DFT results

compound  space group  system  lab value  theory  remark  average volume per atom [Å^3/atom]
BaSrTi2O6  Amm2  -  -  PET-OMat-S+D3(BJ) (machine-learned potential)  -  12.5
Ni₃As₄O₆F₆  I-43m  -  -  PBE+U  -  13.7
Co6ZrSiGe5  P6mm  +1.5% biaxial strain in the (0001) plane  -  LAK  -  13.5
orthorhombic Li₂NiO₂  -  -  volume = 9.39 Å³/atom (diffraction)  MACE-MPA-0 (machine-learned potential)  doubtful: it relaxed to a cell whose proportions differ from the given one's by over 8%  10.5
SnO₂  I4/mmm  -  SnO2 (P42/mnm): volume = 11.92 Å³/atom (diffraction)  PBEsol  -  29.4
Zn₂CdO₃  Cmc2₁  biaxially strained by +2% in the (001) plane  -  PBE  -  13.9
CO₂  P4₂/mnm  9 GPa  CO2 (Pa-3) at ambient pressure: volume = 14.82 Å³/atom (150 K, diffraction)  LDA  -  7.2
SiC3  Imm2  -  -  PBEsol  -  8.1
BAl₃Sb₄  Pmm2  -  -  r2SCAN  -  26.8
Pd₂Si  P6₃/mmc  6 GPa  Pd2Si (P-62m) at ambient pressure: volume = 13.94 Å³/atom (diffraction)  PET-OMat-S (machine-learned potential)  -  13.9
AuBr  P42/ncm  -2% uniaxial strain along [100]  unstrained AuBr (P42/ncm): volume = 28.02 Å³/atom (diffraction)  PBE+D3(BJ)  -  27.2
La₂AlLuO₆  Pm  biaxially strained by +0.8% in the (001) plane  -  PBE  -  16.8
Ga₂AlN₃  P3m1  under uniaxial strain of +2.4% in the [11-20] direction  -  LDA  -  10.9
VO₂  I4/mmm  magnetic moments reversed on every other (001) plane  VO2 (P21/c): volume = 9.79 Å³/atom (diffraction)  PBEsol  -  23.1
ordered GeSe₀.₂₅S₀.₇₅  Pm-3m  -  -  PBEsol  -  19.6
Li2VNbS6  R-3  -  -  PBEsol  -  17.2
Sr2SnTiO6  I4/m  -  -  PBEsol  -  12.5
GePb₂  P-3m1  -  -  PET-OMat-S (machine-learned potential)  -  36.6
BiScO₃  R3c  -  BiScO3 (C2): volume = 13.73 Å³/atom (diffraction)  PBE  -  14.1
YHg  Pm-3m  -  volume = 24.96 Å³/atom (diffraction)  r2SCAN  -  25.5
Zr₃P₂S₃  P-62m  under uniaxial strain of -1.5% in the [0001] direction  -  PBEsol  -  18.9
ordered Cd₀.₈Zn₀.₂S₀.₆Se₀.₄  R3m  biaxially strained by +1.6% in the (0001) plane  -  r2SCAN  -  26.1
BaSi  Cmcm  -  volume = 30.97 Å³/atom (diffraction)  PET-OMat-S (machine-learned potential)  -  32.0
SiGe5N8  I-4  -0.75% biaxial strain in the (001) plane  -  PET-MAD-S 1.6 (machine-learned potential)  -  10.9